First-principles data

When gallium aluminum nitride (GaAl2N3) in No. 156 (-2% strain applied along the [0001] axis) is calculated with r2SCAN, the a-axis length is 3.131 Å, the cell length c is 7.494 Å, the density is 4.324 g/cc, the mean distance to the closest neighbouring atom is 1.882 Å, the minimum distance from Ga to its nearest neighbors is 1.924 Å and the distance from Ga to its farthest first-shell neighbor is 1.939 Å.
We ran r2SCAN on ZnMg4S2Se3 in No. 44 and found that its a-axis length is 4.085 Å, its lattice constant b is 20.43 Å, its cell length c is 5.770 Å, its density is 3.197 g/cc, its mean distance to the closest neighbouring atom is 2.450 Å and its minimum distance from Se to its nearest neighbors is 2.478 Å.
We ran r2SCAN on tin lead silicide (Sn2Pb3Si3) in No. 35 (under biaxial strain of -0.5% in the (001) plane) and found that its a-axis length is 8.732 Å, its lattice constant b is 8.825 Å, its cell length c is 6.396 Å, its density is 6.356 g/cc, its mean distance to the closest neighbouring atom is 2.592 Å and its minimum distance from Si to its nearest neighbors is 2.441 Å.
Experimentally, Hf3N4 (I-43d) has a = 6.701 Å (diffraction) and a density of 13.06 g/cm³ (cubic (c-Hf3N4)). When cubic hafnium(IV) nitride in No. 220 is calculated with HSE06, the a-axis length is 6.695 Å, the density is 13.09 g/cc, the mean distance to the closest neighbouring atom is 2.198 Å, the minimum distance from Hf to its nearest neighbors is 2.198 Å and the distance from Hf to its farthest first-shell neighbor is 2.447 Å.
We ran r2SCAN on SnGeSiO6 in No. 149 (under biaxial strain of -3% in the (0001) plane) and found that its a-axis length is 4.619 Å, its cell length c is 4.506 Å, its density is 6.291 g/cc, its mean distance to the closest neighbouring atom is 1.803 Å, its minimum distance from Sn to its nearest neighbors is 2.061 Å and its distance from Sn to its farthest first-shell neighbor is 2.061 Å.
When Sc4Sb3Se in No. 65 is calculated with r2SCAN, the a-axis length is 8.195 Å, the lattice constant b is 11.56 Å, the cell length c is 4.086 Å, the density is 5.352 g/cc and the mean distance to the closest neighbouring atom is 2.873 Å.
We ran HSE06+D3 on HfZrS4 in P2/m (-3% uniaxial strain along [010]) and found that its a-axis length is 6.335 Å, its lattice constant b is 3.530 Å, its cell length c is 12.37 Å, its density is 4.841 g/cc, its mean distance to the closest neighbouring atom is 2.526 Å and its minimum distance from Zr to its nearest neighbors is 2.535 Å.
We ran r2SCAN on PdAu2Zn2 in R-3m (-1% biaxial strain in the (0001) plane) and found that its a-axis length is 4.266 Å, its cell length c is 14.61 Å, its density is 13.65 g/cc, its mean distance to the closest neighbouring atom is 2.608 Å, its minimum distance from Au to its nearest neighbors is 2.602 Å and its distance from Au to its farthest first-shell neighbor is 3.292 Å.
When FePd2Rh intermetallic in No. 119 (4 GPa) is calculated with r2SCAN, the a-axis length is 3.846 Å, the cell length c is 7.501 Å, the density is 11.12 g/cc, the mean distance to the closest neighbouring atom is 2.686 Å and the ⟨d⟩ from the Pd site to its 12 NNs is 2.697 Å.
Experimentally, unstrained Ag2BaSiSe4 (tetragonal, I-42m) has a = 7.066, c = 8.233 Å and a density of 5.631 g/cm³ (calculated from X-ray cell). When Ag2BaSiSe4 in No. 121 (under biaxial strain of +0.5% in the (001) plane) is calculated with HSE06, the a-axis length is 7.134 Å, the cell length c is 8.359 Å, the density is 5.442 g/cc, the mean distance to the closest neighbouring atom is 2.531 Å, the minimum distance from Ba to its nearest neighbors is 3.417 Å and the distance from Ba to its farthest first-shell neighbor is 3.450 Å.
We ran r2SCAN on magnesium hexafluorostannate in No. 225 and found that its a-axis length is 7.878 Å, its density is 3.492 g/cc, its mean distance to the closest neighbouring atom is 1.965 Å, its minimum distance from Mg to its nearest neighbors is 1.975 Å and its distance from Mg to its farthest first-shell neighbor is 1.975 Å.
When ZrHf2S2Se4 in No. 12 (under biaxial strain of -2% in the (001) plane) is calculated with r²SCAN+D3(BJ), the a-axis length is 13.60 Å, the lattice constant b is 3.649 Å, the cell length c is 8.959 Å, the density is 6.418 g/cc, the mean distance to the closest neighbouring atom is 2.603 Å and the minimum distance from Hf to its nearest neighbors is 2.528 Å.
When In7P6Sb in R3m is calculated with r2SCAN, the a-axis length is 4.238 Å, the cell length c is 72.92 Å, the density is 4.881 g/cc and the mean distance to the closest neighbouring atom is 2.573 Å.
When TaPd2 intermetallic in No. 63 is calculated with PBEsol, the a-axis length is 8.359 Å, the lattice constant b is 4.730 Å, the cell length c is 4.706 Å, the density is 14.06 g/cc, the mean distance to the closest neighbouring atom is 2.694 Å and the average distance from Pd to its 10 nearest neighbors is 2.755 Å.
When ordered In0.6Ga0.4As in No. 160 is calculated with r2SCAN, the a-axis length is 4.196 Å, the cell length c is 51.54 Å, the density is 5.441 g/cc, the mean distance to the closest neighbouring atom is 2.529 Å, the minimum distance from As to its nearest neighbors is 2.450 Å and the distance from As to its farthest first-shell neighbor is 2.646 Å.
When lanthanum scandium oxide (LaSc3O6) in No. 146 is calculated with r2SCAN, the a-axis length is 5.540 Å, the cell length c is 14.33 Å, the density is 4.835 g/cc and the mean distance to the closest neighbouring atom is 2.097 Å.
Experimentally, Ca3GeO (Pm-3m) has a = 4.728 Å (diffraction). We ran HSE06 on cubic antiperovskite Ca3GeO in No. 221 and found that its a-axis length is 4.717 Å, its density is 3.305 g/cc, its mean distance to the closest neighbouring atom is 2.554 Å, its minimum distance from O to its nearest neighbors is 2.358 Å and its distance from O to its farthest first-shell neighbor is 2.358 Å.
When BiSbOS2 in No. 129 (under biaxial strain of +3% in the (001) plane) is calculated with r²SCAN+D3(BJ), the a-axis length is 4.007 Å, the cell length c is 13.42 Å, the density is 6.333 g/cc, the mean distance to the closest neighbouring atom is 2.464 Å, the minimum distance from O to its nearest neighbors is 2.352 Å and the distance from O to its farthest first-shell neighbor is 2.352 Å.
We ran r2SCAN on BiScKCsTe4 in No. 10 and found that its a-axis length is 7.828 Å, its lattice constant b is 4.448 Å, its cell length c is 8.887 Å, its density is 5.241 g/cc, its mean distance to the closest neighbouring atom is 3.174 Å and its conventional unit cell angle β is 106.5 degrees.
We ran HSE06 on BeSnPAs in I212121 and found that its a-axis length is 5.494 Å, its lattice constant b is 5.496 Å, its cell length c is 11.06 Å, its density is 4.647 g/cc, its mean distance to the closest neighbouring atom is 2.299 Å and its average distance from Sn to its 4 nearest neighbors is 2.560 Å.
We ran r2SCAN on AgYSSe in No. 166 and found that its a-axis length is 4.400 Å, its cell length c is 33.41 Å, its density is 5.473 g/cc and its mean distance to the closest neighbouring atom is 2.698 Å.
Measurements on FeAlF5 (Immm) find a = 3.557, b = 6.203, c = 7.429 Å (diffraction, on the paper's own axes). When iron aluminum fluoride (FeAlF5) in No. 71 is calculated with HSE06, the a-axis length is 3.572 Å, the lattice constant b is 6.250 Å, the cell length c is 7.471 Å, the density is 3.541 g/cc and the mean distance to the closest neighbouring atom is 1.819 Å.
We ran r2SCAN on ordered Cd0.75Zn0.25Te in No. 6 and found that its a-axis length is 7.478 Å, its lattice constant b is 4.540 Å, its cell length c is 7.895 Å, its density is 5.657 g/cc, its mean distance to the closest neighbouring atom is 2.747 Å and its conventional unit cell angle β is 90.03 degrees.
When Ag2HgGeTe4 in I-4 (+1.5% biaxial strain in the (001) plane) is calculated with r2SCAN, the a-axis length is 6.518 Å, the cell length c is 12.28 Å, the density is 6.365 g/cc, the mean distance to the closest neighbouring atom is 2.700 Å, the minimum distance from Ge to its nearest neighbors is 2.629 Å and the distance from Ge to its farthest first-shell neighbor is 2.629 Å.
As measured, unstrained ScI3 (BiI3 type, R-3) has a = 7.149, c = 20.401 Å. As measured, unstrained ScI3 (R-3) has a density of 4.65 g/cm³. When scandium iodide in No. 148 (under biaxial strain of +3% in the (0001) plane) is calculated with r²SCAN+D3(BJ), the a-axis length is 7.405 Å, the cell length c is 20.30 Å, the density is 4.398 g/cc, the mean distance to the closest neighbouring atom is 2.900 Å, the minimum distance from I to its nearest neighbors is 2.900 Å and the distance from I to its farthest first-shell neighbor is 2.902 Å.
We ran r2SCAN on mercury hafnium chloride (HgHfCl6) in No. 148 (+1.5% strain applied along the [0001] axis) and found that its a-axis length is 6.340 Å, its cell length c is 17.79 Å, its density is 4.759 g/cc, its mean distance to the closest neighbouring atom is 2.488 Å, its minimum distance from Cl to its nearest neighbors is 2.459 Å and its distance from Cl to its farthest first-shell neighbor is 2.693 Å.
We ran r2SCAN on TaRh2 in Cmmm (-1.6% biaxial strain in the (001) plane) and found that its a-axis length is 3.849 Å, its lattice constant b is 11.80 Å, its cell length c is 3.868 Å, its density is 14.62 g/cc, its mean distance to the closest neighbouring atom is 2.680 Å and its minimum distance from Ta to its nearest neighbors is 2.652 Å.
When ordered MgSe0.25Te0.75 in No. 121 is calculated with r2SCAN, the a-axis length is 6.338 Å, the cell length c is 12.64 Å, the density is 3.655 g/cc, the mean distance to the closest neighbouring atom is 2.674 Å, the minimum distance from Mg to its nearest neighbors is 2.603 Å and the distance from Mg to its farthest first-shell neighbor is 2.805 Å.
Experiment gives GaTe (C2/m) a = 17.404, b = 4.077, c = 10.456 Å (on the paper's own axes). Experiment gives unstrained GaTe (monoclinic, C2/m) a density of 5.44 g/cm³. When alpha-gallium telluride (+3% strain applied along the [010] axis) is calculated with r²SCAN+D3(BJ), the a-axis length is 17.30 Å, the lattice constant b is 4.208 Å, the cell length c is 10.54 Å, the density is 5.314 g/cc, the mean distance to the closest neighbouring atom is 2.541 Å and the minimum distance from Te to its nearest neighbors is 2.640 Å.
When TaZr2SiC4 in No. 156 is calculated with r2SCAN, the a-axis length is 3.406 Å, the cell length c is 11.39 Å, the density is 6.378 g/cc, the mean distance to the closest neighbouring atom is 2.040 Å, the minimum distance from C to its nearest neighbors is 1.969 Å and the distance from C to its farthest first-shell neighbor is 2.194 Å.
We ran r²SCAN+D3(BJ) on SiTe in Cmc21 (-2% biaxial strain in the (010) plane) and found that its a-axis length is 3.755 Å, its lattice constant b is 14.99 Å, its cell length c is 3.977 Å, its density is 4.619 g/cc, its mean distance to the closest neighbouring atom is 2.432 Å and its minimum distance from Si to its nearest neighbors is 2.346 Å.
We ran r2SCAN on TaNb3AsBi3 in No. 25 and found that its a-axis length is 3.689 Å, its lattice constant b is 3.724 Å, its cell length c is 12.62 Å, its density is 11.13 g/cc, its mean distance to the closest neighbouring atom is 2.781 Å and its minimum distance from Ta to its nearest neighbors is 2.844 Å.